Calculated properties

Task: estimate the MACE-MPA-0 (machine-learned potential) result for ordered Li0.5Na0.5O (space group P4/mmm, #123).
Answer: cell volume per atom 11.3 Å3/atom

Q: What does PBEsol give for MgCd3Zn4O8 (space group Pm, #6) (+1.5% uniaxial strain along [001])?
A: The cell volume per atom is 13.4 Å3/atom.

Q: What does r2SCAN give for Nb3VSe8 (space group P3m1, #156)?
A: The density of states N(E) averaged over approximately EF ± 0.4 eV is 0.525 states/eV per atom, the degree of spin polarisation around EF is -3.87 % and the largest atomic spin magnetic moment is 1.099 μ_B.

Task: estimate the PBE+D3(BJ) result for ordered AlSe0.5S0.5 (space group P-6m2, #187) (at 1 GPa).
Answer: ε(0) 8.6

Task: estimate the PBE result for B19 TiPd (space group Pmma) (+4.5% uniaxial strain along [010]).
Answer: longest Pd bond length in the first coordination shell 2.925 angstrom and avg. transverse strain εT -1.321 %

Experiment gives InTe (P63/mmc) a band gap of 2.1 eV (film, 1 layer, scanning tunnelling spectroscopy).
Q: What does HSE06@PBE give for InTe (space group P63/mmc, #194) (+1.6% uniaxial strain along [11-20])?
A: The computed minimum direct band gap is 0.717 eV.

Q: What does PBE give for Li4MoO4 (space group I4/m, #87)?
A: The cell volume per atom is 10.6 Å3/atom.

Task: estimate the GFN1-xTB (tight binding) result for WMoSe4 (space group P-6m2) (+1% biaxial strain in the (0001) plane).
Answer: mh* (harmonic average over directions) 0.631 mₑ, elastic strain energy 2.098 meV/atom and mean biaxial stress (tension positive) 1.735 GPa